First-principles data

trigonal PtLiCsF₆ (space group P312) by hybrid DFT (HSE06) => calculated E_g^dir 4.996 eV
rhombohedral MgTe (magnesium telluride) (space group R3̄m) by PBEsol+D3(BJ)+SOC => calculated E_g^dir 1.898 eV; vs observed: MgTe (F-43m): band gap = 3.6 eV